First-principles data

r2SCAN run on As2 O7 Si1 [No. 176] finished: mean electron mass = 0.54 electron masses
rev-vdW-DF2 run on GeI2 [P63mc], on the lattice of GeAt2 finished: mean electron mass = 0.30 electron masses
LDA run on C4H3BrN2 [No. 14], under 1 GPa finished: mean electron mass = 5.29 electron masses
r2SCAN+D3(BJ) run on As7 P1 S12 [No. 6], in the unit cell of Sb7PS12 finished: mean electron mass = 0.38 electron masses
r2SCAN run on Cd1 Pb3 S1 Se3 [No. 44], Imm2 atomic arrangement with 50% mixed pairs finished: mean electron mass = 0.30 electron masses
PBEsol run on Pb4ZnSe4Te [P3m1] finished: mean electron mass = 0.22 electron masses
HSE06+D3 run on B1 I3 [No. 176], under 6 GPa finished: mean electron mass = 0.72 electron masses
HSE06+D3 run on 2H-SnS2 [P-3m1] finished: mean electron mass = 0.45 electron masses
mTASK run on CdAl4Sb4S [R3m] finished: mean electron mass = 0.26 electron masses
HSE06+D3 run on C10H4N2S2 [P-1], +0.5% biaxial strain in the (010) plane (remark: doubtful) finished: mean electron mass = 2.33 electron masses
HSE06+D3 run on C10H8ClNO2S [No. 2] (remark: doubtful) finished: mean electron mass = 3.79 electron masses
rev-vdW-DF2 run on C20H8N2S4 [No. 4], under 6 GPa finished: mean electron mass = 5.27 electron masses
TASK run on Al2 Mg1 O6 Si1 [No. 148] finished: mean electron mass = 0.43 electron masses
PBEsol run on Rb2Na3Br5 [C2/m], -0.5% uniaxial strain along [001] finished: mean electron mass = 0.34 electron masses
HISS run on C4H12Pb [No. 62] finished: mean electron mass = 0.57 electron masses
LDA run on Br2 Pb2 Se1 [No. 166], uniaxially strained by -1.2% along [1-100] finished: mean electron mass = 0.26 electron masses
r2SCAN+D3(BJ) run on CH8N4O4S [P-1], at 2 GPa (remark: doubtful) finished: mean electron mass = 4.10 electron masses
LDA run on Au1 O6 Sc1 Sr2 [No. 225] (remark: doubtful) finished: mean electron mass = 0.52 electron masses
WC run on Rb2ZnHgF6 [Fm-3m] finished: mean electron mass = 0.42 electron masses
LDA run on ordered NaNbSe1.5S0.5 [No. 156] finished: mean electron mass = 0.53 electron masses
r2SCAN+D3(BJ) run on MgAg2ZrSe4 [I-4] finished: mean electron mass = 0.87 electron masses
PBEsol run on spinel ZnGa2O4 [Fd-3m], -0.8% uniaxial strain along [001] finished: mean electron mass = 0.24 electron masses
r2SCAN run on ordered Cd0.375Hg0.25Zn0.375S [No. 156], uniaxially strained by -1.5% along [0001], zero transverse strain finished: mean electron mass = 0.14 electron masses
LDA run on B2 O6 Pt1 Sr1 [No. 148], (0001)-plane biaxial strain: -3.6%, cell clamped out of plane finished: mean electron mass = 2.07 electron masses
vdW-DF-cx run on Cd1 N3 [No. 14] finished: mean electron mass = 0.51 electron masses
r2SCAN run on ordered ScTa0.5Nb0.5O4 [No. 3] finished: mean electron mass = 2.03 electron masses
LDA run on Cl3 I1 In2 K1 Tl1 [No. 6] finished: mean electron mass = 0.63 electron masses
PBEsol+D3(BJ) run on C17H13F3O5S [P-1] (remark: doubtful) finished: mean electron mass = 6.17 electron masses
HSE06 run on ordered Hf0.5Ti0.5NiSi [No. 160], -1% biaxial strain parallel to (0001) finished: mean electron mass = 0.57 electron masses
HSEsol run on CSe2 [P42/mnm] finished: mean electron mass = 1.20 electron masses
vdW-DF-cx run on MoSe2 [P-6m2], at 2 GPa finished: mean electron mass = 0.59 electron masses [measured: MoSe2 (1H monolayer, P63/mmc): electron mass 0.8 m_e (monolayer, temperature dependence of Shubnikov-de Haas oscillation amplitude)]
GLLB-SC run on As1 N1 O1 [No. 9] finished: mean electron mass = 0.61 electron masses